PBEsol+U predicts that delafossite CuGaO2 [R-3m] has a cell volume per atom of 11.1 Å^3/atom. In the lab, it shows a volume of 11.32 Å³/atom (diffraction).

rev-vdW-DF2 gives PbSn3O4 [Cm] (at 1 gigapascals) a hole effective mass (harmonic mean over directions) of 1.145 m0.

PBE+D3(BJ) gives AlBP2 [P-6m2] a theoretical density of 2.684 g/cm³, a mean nearest-neighbour distance of 2.096 angstrom, a lattice parameter a of 3.271 angstrom, a c-axis lattice parameter of 26.64 angstrom and an avg. NN distance at the P site (3 neighbors) of 2.118 angstrom.

PET-OMat-S (machine-learned potential) gives InN ((10-10) in-plane biaxial strain of -3%) a cell volume per atom of 15.5 Å^3/atom. Experimentally, unstrained InN (P63mc) has a volume of 15.39 Å³/atom (diffraction).

DFT (LDA) gives AgInOS [R3m] (remark: doubtful: it includes the strain energy of another functional's geometry) a heat of formation of -0.70 eV atom⁻¹.

DFT-PBEsol gives Cd2ZnS2Se [Imm2] (+3% uniaxial strain along [100]) a cell volume per atom of 24.1 Å^3/atom.

r²SCAN+D3(BJ) gives cubic Ca2Si a cell volume per atom of 30.1 Å^3/atom.

MACE-MPA-0 (machine-learned potential) gives Ta2AlCN2 [Pm] (remark: without LO-TO splitting) a maximum zone-center phonon frequency (no LO-TO splitting) of 537 1/cm.

DFT (r2SCAN) predicts that InGa4Sb5 [I-4] has an electron band mass of 0.02 m0.

PET-OMat-S+D3(BJ) (machine-learned potential) gives Na2Zn2O3 [P43212] a cell volume per atom of 12.9 Å^3/atom. Experiment gives Na2Zn2O3 (P21/c) a volume of 12.91 Å³/atom (diffraction).

rSCAN predicts that Mn2FeNi [P4/mmm] ((100) in-plane biaxial strain of -2.25%) has a net magnetic moment μ of 2.59 μ_B/atom.

DFT-PBEsol predicts that InGaO3 [Cm] (uniaxial [010] strain of -1.5%) has an E_strained − E_unstrained of 1.991 meV per atom and a stress along the uniaxial loading direction (positive for tension) of -3.366 GPa.

PET-OMAD-S (machine-learned potential) predicts that LaSc2S4I [P4/mmm] has a heat of formation of -1.73 eV atom⁻¹.

r²SCAN+D4 predicts that a nanosheet of BiSbTe3 (under an in-plane biaxial strain of +3%) has an E_strained − E_unstrained of 13.42 meV per atom and a mean normal membrane stress (tension positive) of 2.122 N/m.

MACE-MPA-0 (machine-learned potential) gives TaRu2Co3 [P3m1] an elastic stiffness c44 of 52.37 GPa.

DFT-PBEsol predicts that a sheet of SnI2 has a heat of formation of -0.70 eV atom⁻¹.

rigid-ion Morse (force field) gives ZnSnO3 [C2/m] a cell volume per atom of 12.1 Å^3/atom.

hybrid DFT (HSE06) gives a sheet of VSe2 a largest local spin magnetic moment μ_spin of 1.317 Bohr magnetons.

DFT-PBEsol predicts that AgHgAsS3 [Cc] ((001) in-plane biaxial strain of -4.5%) has a calculated band gap of 1.14 eV. Experiment gives unstrained AgHgAsS3 (Cc) an optical gap of 1.9 eV (at an unstated temperature).

PW91 predicts that La4Ti3O12 [R-3] (remark: doubtful: it includes the strain energy of another functional's geometry) has a heat of formation of -3.49 eV atom⁻¹.

DFT (LDA) gives Ni3Pd3Sn2 [Pm] (with the lattice vectors of Ni3Cu3Sn2) an average DOS within approximately ±0.2 eV of the Fermi level of 0.426 states/eV per atom.

PBE+U gives Eu2Co3Ni9As7 [P-6] a largest local spin magnetic moment μ_spin of 6.670 Bohr magnetons.

revTPSS gives SrCo2ZrO6 [P4/mmm] (at 12 gigapascals) a calculated band gap of 0.00 eV.

DFT-PBE predicts that LiTaS3 [R3c] has a calculated band gap of 0.91 eV.

DFT-PBEsol predicts that cubic Laves phase LuAl2 [Fd-3m] has a cell volume per atom of 18.9 Å^3/atom.

PET-OMat-S (machine-learned potential) gives SrCaTiMnO6 [Pmmm] ((001) in-plane biaxial strain of +0.75%) an E_strained − E_unstrained of 1.283 meV per atom and a mean in-plane normal stress in the tension-positive convention of 2.341 GPa.

PET-OMat-S (machine-learned potential) gives β′-AgZn [Pm-3m] a cell volume per atom of 16.1 Å^3/atom. As measured, it has a volume of 15.72 Å³/atom (diffraction).

DFT-PBE gives rock salt YSb a calculated band gap of 0.00 eV.

DFT-PBEsol gives NbVO5 [Cm] (at 12 gigapascals) a cell volume per atom of 12.0 Å^3/atom.

vdW-DF-C09 predicts that PtPdNi2Ge4 [Pm] has an average DOS within approximately ±0.2 eV of the Fermi level of 0.307 states/eV per atom.

RPBE gives GaAs (remark: without LO-TO splitting) a maximum zone-center phonon frequency (no LO-TO splitting) of 248 1/cm. In experiments on it, the highest zone-centre phonon is 269 cm⁻¹ (far-infrared ellipsometry).

GFN1-xTB (tight binding) gives CoNi2Si6 [I4/mmm] (at 4.5 gigapascals) a cell volume per atom of 13.9 Å^3/atom.